crystal  symmetry  functional  volume [Å³/atom]  lab value
PtNi3Si2  P4mm  r²SCAN  12.0  -
ZrSnSe2Te2  P3m1  rVV10  29.7  -
BaSrSi4  Immm  GGA-PBEsol  23.4  -
AuCu7  Fm-3m  PET-OMat-S (machine-learned potential)  12.7  -
HfNb2  Cmmm  r²SCAN  19.4  -
PbFCl-type ZrOS  -  r²SCAN  13.8  ZrOS (P213): volume = 15.40 Å³/atom (diffraction)
PtPdAgSb  F-43m  HSE  17.2  -
Ti2Ru4NiAl3  P4mm  PET-OMat-S (machine-learned potential)  13.8  -